| Crystal | Space group | System | Method | Result | observed |
|---|---|---|---|---|---|
| Ga₁₅BiSb₁₆ (gallium bismuth antimonide) | #217 | element: Bi | r²SCAN+rVV10, harmonic | lowest optical phonon at Γ (negative if imaginary) by r2SCAN 36 cm⁻¹; highest phonon at Γ without the LO shift by r2SCAN 223 cm⁻¹; lowest phonon among the waves that double the cell (negative if imaginary) by r2SCAN 31 cm⁻¹; most imaginary phonon (negative, or 0 if there is none) by r2SCAN 0 cm⁻¹; top of the phonon spectrum by r2SCAN 224 cm⁻¹; mean phonon frequency by r2SCAN 140 cm⁻¹ | - |
| ordered Pb₁₃Te₀.₅Se₁₃.₅ | #139 | - | r²SCAN, harmonic | lowest optical phonon at Γ (negative if imaginary) by r2SCAN -42 cm⁻¹; highest phonon at Γ without the LO shift by r2SCAN 159 cm⁻¹; most imaginary phonon (negative, or 0 if there is none) by r2SCAN -42 cm⁻¹; top of the phonon spectrum by r2SCAN 161 cm⁻¹ | - |
| Cs₅Mo₄AsO₁₆ | #2 | - | r²SCAN, harmonic | lowest optical phonon at Γ (negative if imaginary) by r2SCAN 25 cm⁻¹; highest phonon at Γ without the LO shift by r2SCAN 954 cm⁻¹; lowest phonon among the waves that double the cell (negative if imaginary) by r2SCAN 18 cm⁻¹; most imaginary phonon (negative, or 0 if there is none) by r2SCAN 0 cm⁻¹; top of the phonon spectrum by r2SCAN 959 cm⁻¹; mean phonon frequency by r2SCAN 318 cm⁻¹ | - |
| Y₁₆PtSi₁₁ (yttrium platinum silicide) | #81 | - | r²SCAN, harmonic | lowest optical phonon at Γ (negative if imaginary) by r2SCAN 53 cm⁻¹; highest phonon at Γ without the LO shift by r2SCAN 303 cm⁻¹; lowest phonon among the waves that double the cell (negative if imaginary) by r2SCAN 41 cm⁻¹; most imaginary phonon (negative, or 0 if there is none) by r2SCAN 0 cm⁻¹; top of the phonon spectrum by r2SCAN 311 cm⁻¹; mean phonon frequency by r2SCAN 173 cm⁻¹ | - |
| Ba₂Sr₂Hf₃Nb₄O₁₅ | #123 | - | r²SCAN, harmonic | lowest optical phonon at Γ (negative if imaginary) by r2SCAN 42 cm⁻¹; highest phonon at Γ without the LO shift by r2SCAN 777 cm⁻¹; lowest phonon among the waves that double the cell (negative if imaginary) by r2SCAN -92 cm⁻¹; most imaginary phonon (negative, or 0 if there is none) by r2SCAN -92 cm⁻¹; top of the phonon spectrum by r2SCAN 824 cm⁻¹ | - |
| CaP2O6N2H6 | P-3 | - | r²SCAN+rVV10, harmonic | lowest optical phonon at Γ (negative if imaginary) by r2SCAN 93 cm⁻¹; highest phonon at Γ without the LO shift by r2SCAN 3081 cm⁻¹; lowest phonon among the waves that double the cell (negative if imaginary) by r2SCAN 81 cm⁻¹; most imaginary phonon (negative, or 0 if there is none) by r2SCAN 0 cm⁻¹; top of the phonon spectrum by r2SCAN 3131 cm⁻¹; mean phonon frequency by r2SCAN 954 cm⁻¹ | - |
| Na₂RhF₆ (sodium rhodium fluoride) | #162 | - | harmonic phonons (r²SCAN, with PBEsol+U's Born charges) | lowest optical phonon at Γ (negative if imaginary) by r2SCAN 33 cm⁻¹; highest phonon at Γ without the LO shift by r2SCAN 590 cm⁻¹; lowest phonon among the waves that double the cell (negative if imaginary) by r2SCAN 59 cm⁻¹; most imaginary phonon (negative, or 0 if there is none) by r2SCAN 0 cm⁻¹; top of the phonon spectrum by r2SCAN 636 cm⁻¹; mean phonon frequency by r2SCAN 270 cm⁻¹ | - |
| CaTi₄Sn₃O₁₂ (calcium titanium tin oxide) | #59 | - | r²SCAN, harmonic | lowest optical phonon at Γ (negative if imaginary) by r2SCAN 49 cm⁻¹; highest phonon at Γ without the LO shift by r2SCAN 835 cm⁻¹; lowest phonon among the waves that double the cell (negative if imaginary) by r2SCAN 31 cm⁻¹; most imaginary phonon (negative, or 0 if there is none) by r2SCAN 0 cm⁻¹; top of the phonon spectrum by r2SCAN 855 cm⁻¹; mean phonon frequency by r2SCAN 336 cm⁻¹ | - |
| Cd₂₀PdSe₂₁ (cadmium palladium selenide) | #12 | - | r²SCAN, harmonic | lowest optical phonon at Γ (negative if imaginary) by r2SCAN 31 cm⁻¹; highest phonon at Γ without the LO shift by r2SCAN 200 cm⁻¹; lowest phonon among the waves that double the cell (negative if imaginary) by r2SCAN -32 cm⁻¹; most imaginary phonon (negative, or 0 if there is none) by r2SCAN -32 cm⁻¹; top of the phonon spectrum by r2SCAN 201 cm⁻¹ | - |
| beta-Ag₂MoO₄ | - | - | r²SCAN, harmonic | lowest optical phonon at Γ (negative if imaginary) by r2SCAN 58 cm⁻¹; highest phonon at Γ without the LO shift by r2SCAN 866 cm⁻¹; lowest phonon among the waves that double the cell (negative if imaginary) by r2SCAN 19 cm⁻¹; most imaginary phonon (negative, or 0 if there is none) by r2SCAN 0 cm⁻¹; top of the phonon spectrum by r2SCAN 866 cm⁻¹; mean phonon frequency by r2SCAN 282 cm⁻¹ | highest zone-centre phonon 872 cm⁻¹ (powder, 295 K, micro-Raman) |
| KS₉ (potassium sulfide) | #4 | - | r²SCAN+rVV10, harmonic | lowest optical phonon at Γ (negative if imaginary) by r2SCAN 7 cm⁻¹; highest phonon at Γ without the LO shift by r2SCAN 502 cm⁻¹; lowest phonon among the waves that double the cell (negative if imaginary) by r2SCAN -5 cm⁻¹; top of the phonon spectrum by r2SCAN 503 cm⁻¹ | - |
| Ba₃GeO | #167 | - | r²SCAN+rVV10, harmonic | lowest optical phonon at Γ (negative if imaginary) by r2SCAN 12 cm⁻¹; highest phonon at Γ without the LO shift by r2SCAN 303 cm⁻¹; lowest phonon among the waves that double the cell (negative if imaginary) by r2SCAN 25 cm⁻¹; most imaginary phonon (negative, or 0 if there is none) by r2SCAN 0 cm⁻¹; top of the phonon spectrum by r2SCAN 312 cm⁻¹; mean phonon frequency by r2SCAN 116 cm⁻¹ | - |